{"compound": "Mg2CdZnSe4", "space_group": "Pm", "system": "+1% uniaxial strain along [100]", "method": "PBE", "volume per atom [Å^3/atom]": 26.9}
{"compound": "BePtO3", "space_group": "Cmcm, no. 63", "system": "at 4 GPa", "method": "PBE", "volume per atom [Å^3/atom]": 11.7}
{"compound": "6R-calcium disilicide", "space_group": "R-3m, no. 166", "system": "started as R-3m (form 2)", "method": "r2SCAN", "volume per atom [Å^3/atom]": 21.9, "observed": "CaSi2 (P-3m1): volume = 22.25 Å³/atom (diffraction)"}
{"compound": "InAlAsSb", "space_group": "Pmm2, no. 25", "method": "LDA", "volume per atom [Å^3/atom]": 27.5}
{"compound": "BaBeSe2", "space_group": "P3m1, no. 156", "method": "PET-OMat-S+D3(BJ) (machine-learned potential)", "volume per atom [Å^3/atom]": 28.4}
{"compound": "W3MoSe8", "space_group": "Pmm2", "method": "PBE+D3(BJ)", "volume per atom [Å^3/atom]": 19.8}
{"compound": "tantalum phosphide (TaP)", "space_group": "I4_1md, no. 109", "method": "PBE", "volume per atom [Å^3/atom]": 15.8}
{"compound": "TiTaRu2", "space_group": "P4/mmm, no. 123", "system": "+1% biaxial strain in the (110) plane", "method": "AM05", "volume per atom [Å^3/atom]": 14.8}
{"compound": "cubic perovskite barium zirconate", "system": "-2.4% uniaxial strain along [001]", "method": "rigid-ion Morse (force field)", "volume per atom [Å^3/atom]": 14.6, "observed": "unstrained BaZrO3 (Pm-3m): volume = 14.73 Å³/atom (diffraction)"}
{"compound": "BaTl2", "space_group": "P6_3/mmc, no. 194", "method": "MACE-MPA-0 (machine-learned potential)", "volume per atom [Å^3/atom]": 35.4}
{"compound": "CrMn2GaN", "space_group": "P4/mmm", "system": "-3% biaxial strain in the (001) plane", "method": "PET-OMat-S (machine-learned potential)", "volume per atom [Å^3/atom]": 10.6}
{"compound": "RhCo4Ni", "space_group": "P3m1, no. 156", "system": "at 2 GPa", "method": "PBEsol", "volume per atom [Å^3/atom]": 11.0}